Computed values

HSE06 run on TaSnSe2 [P-6m2], -2.25% uniaxial strain along [1-100], other dimensions held finished: density of states within about 0.2 eV of the Fermi level = 0.296 states/eV per atom, mean Fermi velocity = 5.745 10⁵ m/s, energy relative to the unstrained cell = 5.895 meV/atom, uniaxial stress, positive in tension = -3.670 GPa
HSE06 run on tetragonal Cu2LaZn2 [I4/mmm], (110) plane strained biaxially by +2% finished: density of states within about 0.2 eV of the Fermi level = 0.503 states/eV per atom, energy relative to the unstrained cell = 1.530 meV/atom, mean in-plane stress, positive in tension = 1.181 GPa
LDA (VWN) run on L21 Co2ScSn, ε_biax = +3% in the (001) plane, all other strains zero finished: density of states within about 0.2 eV of the Fermi level = 0.493 states/eV per atom, mean Fermi velocity = 3.492 10⁵ m/s, spin polarisation near the Fermi level = 58.93 %, largest spin moment on one atom = 0.635 μB [measured: unstrained Co2ScSn (Fm-3m): ordered moment = 0.55 μB (for Co, magnetization at 5 K)]
LDA run on cubic Ca4Co [Pm-3m] finished: density of states within about 0.2 eV of the Fermi level = 0.822 states/eV per atom
revTPSS run on trigonal C3Nb2V [P-3m1] finished: density of states within about 0.2 eV of the Fermi level = 0.424 states/eV per atom
TM run on tetragonal MoNi4 [I4/m], (001) plane strained biaxially by +3% finished: density of states within about 0.2 eV of the Fermi level = 0.984 states/eV per atom
LDA run on ScCu3 [P63/mmc], on the lattice of ScRh3 finished: density of states within about 0.2 eV of the Fermi level = 0.595 states/eV per atom
HISS run on AlB2-type B2Cr [P6/mmm], sheared by +2.25% between the [1-100] and [11-20] axes finished: density of states within about 0.2 eV of the Fermi level = 0.161 states/eV per atom, spin polarisation near the Fermi level = 3.05 %, largest spin moment on one atom = 2.555 μB, energy relative to the unstrained cell = 3.710 meV/atom, shear stress = 6.638 GPa [measured: unstrained B2Cr (hexagonal C32 (AlB2-type), P6/mmm): ordered moment = 0.5 μB (single crystal, for Cr, neutron scattering)]
PBEsol run on rhombohedral CuLaNiZn [R3m] finished: density of states within about 0.2 eV of the Fermi level = 0.718 states/eV per atom, mean Fermi velocity = 4.006 10⁵ m/s, shear modulus (Hill average) = 32.41 GPa, Young's modulus (Hill average) = 86.21 GPa, elastic constant C11 = 150.3 GPa, elastic constant C12 = 69.64 GPa
PBEsol run on rhombohedral Co3PdSi4 [R3] finished: density of states within about 0.2 eV of the Fermi level = 0.432 states/eV per atom, shear modulus (Hill average) = 93.66 GPa, Young's modulus (Hill average) = 246.6 GPa, elastic constant C11 = 350.1 GPa, elastic constant C12 = 155.9 GPa, elastic constant C13 = 159.0 GPa
LDA run on orthorhombic IrSi2 [Pnnm] finished: density of states within about 0.2 eV of the Fermi level = 0.335 states/eV per atom
vdW-DF3-opt2 run on tetragonal AlNbTiW [P4mm], at 7.5 gigapascals finished: density of states within about 0.2 eV of the Fermi level = 0.530 states/eV per atom, mean Fermi velocity = 2.940 10⁵ m/s